Task: estimate the HSE03 result for Na₂CrFeF₆ (C2/m, No. 12).
Answer: largest spin moment on one atom 3.556 μB

Task: estimate the GGA-PBEsol result for Y₃GeN₃O₂ (Fmm2, No. 42).
Answer: mean electron effective mass 0.66 m_e

Q: What does GGA-PBEsol give for Al₄PAs₂Sb (Pmm2, No. 25) (+1% uniaxial strain along [001], other dimensions held)?
A: The energy relative to the unstrained cell is 0.710 meV/atom and the uniaxial stress, positive in tension is 1.012 GPa.

Task: estimate the DFT-LDA result for MgZrRuAl (F4̄3m, No. 216) (on the lattice of MgZrRuGa).
Answer: calculated band gap 0.00 eV

Q: What does WC give for wurtzite ZnO (P63mc) (-3% biaxial strain in the (0001) plane)?
A: The energy relative to the unstrained cell is 15.35 meV/atom and the mean in-plane stress, positive in tension is -6.971 GPa.

Task: estimate the r²SCAN result for NaLaTi₂O₆ (I4̄2m, No. 121).
Answer: lattice constant a 5.430 Å, lattice constant c 7.820 Å, density 5.093 g/cm³ and mean distance to the nearest neighbour 2.063 Å

Q: What does GGA-PBEsol give for NbO₂ (P4₂/mnm, No. 136) (on the lattice of IrO2)?
A: The mean distance to the nearest neighbour is 1.939 Å and the mean distance from the Nb site to its 6 nearest neighbours is 1.983 Å.

Q: What does r²SCAN give for a 2D slab of W₃MoS₇Te (-2.4% biaxial strain in its plane) (remark: doubtful)?
A: The electron affinity is 3.49 eV.

Q: What does GW (G0W0 from PBE) give for W₂SSeTe₂ (P3m1, No. 156) (-1.5% biaxial strain in the (0001) plane)?
A: The calculated band gap is 1.00 eV.

Q: What does DFT-LDA give for ZrGe2SiO8 (P3m1)?
A: The calculated smallest direct gap is 3.125 eV.

Task: estimate the GGA-PBE result for Pb₂CGe (R3m, No. 160).
Answer: volume 22.5 Å³/atom

Task: estimate the DFT-LDA result for HfZrAs₄ (Pmn2₁, No. 31) (+1.5% biaxial strain in the (100) plane).
Answer: lattice constant a 3.598 Å, lattice constant b 6.815 Å, lattice constant c 9.035 Å, density 8.536 g/cm³, mean distance to the nearest neighbour 2.700 Å and shortest distance from Zr to its first shell of neighbours 2.760 Å

Q: What does GGA-PBE give for NiGa2Se4 (I-42m)?
A: The formation energy is -0.42 eV/atom.

Q: What does GGA-PBEsol give for W₂Co (Fmmm, No. 69)?
A: The mean Fermi velocity is 4.800 10⁵ m/s.

Q: What does DFT-LDA give for Pb₄SSeTe₂ (C2/m, No. 12) (+0.75% uniaxial strain along [100])?
A: The lattice constant a is 14.55 Å, the lattice constant b is 4.349 Å, the lattice constant c is 7.543 Å, the density is 8.447 g/cm³, the mean distance to the nearest neighbour is 3.025 Å and the shortest distance from S to its first shell of neighbours is 2.961 Å.

Q: What does HSEsol give for Mg₂GeSiN₄ (Pc, No. 7) (+1.5% shear strain between [100] and [010])?
A: The calculated band gap is 4.86 eV.

Task: estimate the MACE-MPA-0 (machine-learned potential) result for Li₂ZnNb₂O₇ (I4/mmm, No. 139).
Answer: lowest optical phonon at the zone centre (negative if imaginary) -165.6 cm⁻¹

Q: What does SCAN give for Nb₅C₆ (P6₃/mcm, No. 193)?
A: The density of states within about 0.4 eV of the Fermi level is 0.319 states/eV per atom.

Task: estimate the revPBE+D3(BJ) result for B1 InAs.
Answer: density of states within about 0.2 eV of the Fermi level 0.547 states/eV per atom, mean Fermi velocity 8.372 10⁵ m/s, shear modulus (Hill average) 32.10 GPa, Young's modulus (Hill average) 84.12 GPa, elastic constant C11 166.5 GPa and elastic constant C12 27.62 GPa
Experiment gives InAs (F-43m) a shear modulus of 29.5 GPa (isotropic average of measured elastic constants) and a Young's modulus of 74 GPa.

Task: estimate the GGA-PBE result for cubic Laves phase LaAl2 (Fd-3m).
Answer: density of states within about 0.2 eV of the Fermi level 0.643 states/eV per atom

Task: estimate the GGA-PBEsol result for Ag₅CuSn₂ (Pmm2, No. 25) (-3% uniaxial strain along [100]).
Answer: volume 17.4 Å³/atom

Task: estimate the DFT-LDA result for NbV₂ReS₈ (P3m1, No. 156) (remark: doubtful).
Answer: net magnetic moment 0.00 μB/atom

Q: What does PET-OMat-S (machine-learned potential) give for InAl₃N₄ (P3m1, No. 156) (at 2 GPa)?
A: The volume is 11.8 Å³/atom.

Task: estimate the GGA-PBEsol result for InGa₂AlP₄ (P4̄m2, No. 115) (+1.5% uniaxial strain along [001]).
Answer: volume 21.5 Å³/atom